Experimentally, BaFCl (P4/nmm) has a volume of 23.25 Å³/atom (diffraction). When matlockite-type BaFCl [P4/nmm] is calculated with PET-MAD-S 1.6+D3(BJ) (machine-learned potential), the average volume per atom is 23.1 Å3/atom. We ran GFN1-xTB (tight binding) on NbWS4 [P-6m2] and found that its average volume per atom is 16.8 Å3/atom.